Simulation summary

| crystal | space group | case | lab value | functional | remark | computed band gap [eV] |
|---|---|---|---|---|---|---|
| LaBiAl2O6 | No. 132 | under 16 GPa | - | HSEsol | doubtful: the step to a band edge, which was taken from another method's bands, may not hold here | 4.3 |
| Pd3Ir3GeSi2 | No. 174 | - | - | RPBE | - | 0.0 |
| ordered In0.75Ga0.25P | No. 215 | - | In0.75Ga0.25P (P63mc): band gap 1.6 eV (nanostructure, 10 K, photoluminescence assigned to band-to-band emission) | PBEsol+D3(BJ) | - | 1.0 |
| Ta3VO10 | No. 6 | under 5 GPa | - | GLLB-SC | - | 2.9 |
| ordered CdS0.5Se0.5 | No. 186 | - | - | PBEsol | - | 0.5 |
| BaCa2PAs | P4mm | - | - | HSE06@PBE | - | 2.2 |
| PbMgSSe | No. 6 | under 4 GPa | - | LDA | - | 0.0 |
| layered hexagonal AlN | No. 194 | uniaxial strain ε = +2.4% along [0001] | unstrained AlN (2H, P63mc): band gap 6.05 eV (direct) | B3LYP | - | 5.0 |
| ordered In0.5Ga0.5As | No. 156 | - | In0.5Ga0.5As (alloy, F-43m): band gap 0.72 eV (polycrystal, 300 K, direct, n = 5e16 to 2.5e18 cm-3, photoconductivity) | HSE06+D3(BJ) | - | 0.5 |
| LaLuTa2O8 | No. 3 | in the unit cell of YLuTa2O8 | - | PBE | - | 4.0 |
| SnGe3S4 | Pm | on the lattice of SnGe3Se4 | Ge0.75Sn0.25S (Pnma): band gap 1.4 eV (nanostructure, diffuse reflectance) | HSE03 | - | 1.8 |
| In2O3 | C2/m | - | In2O3 (cubic, Ia-3): band gap 2.8 eV (direct) | PBEsol | - | 0.9 |
| AgBF4 | Cmcm | - | - | PBEsol | - | 3.0 |
| SrCdH4 | No. 36 | under 2 GPa | - | HSE06 | - | 2.2 |
| Ga2AlN3 | No. 156 | uniaxial strain ε = +1.5% along [11-20] | Ga2AlN3 (alloy, P63mc): band gap 4.09 eV (film, photoluminescence peak) | B3LYP | - | 4.2 |
| ordered Sc0.5Al0.5N | No. 166 | - | - | LDA | - | 0.7 |